Calculated properties

PBEsol gives GaAl3N4 in Pm, #6 (ordered Pm structure with 42% unlike-atom pairs) an energy difference ΔE with respect to the Pm arrangement having 38% dissimilar-atom pairs of 0.410 meV/atom. HSE06@PBE predicts that hexagonal tungstic oxide in P6/mmm, #191 has a theoretical bandgap of 2.21 eV. Measurements on WO3 (P6/mmm) find a band gap of 2.81 eV (nanostructure, UV-vis diffuse reflectance).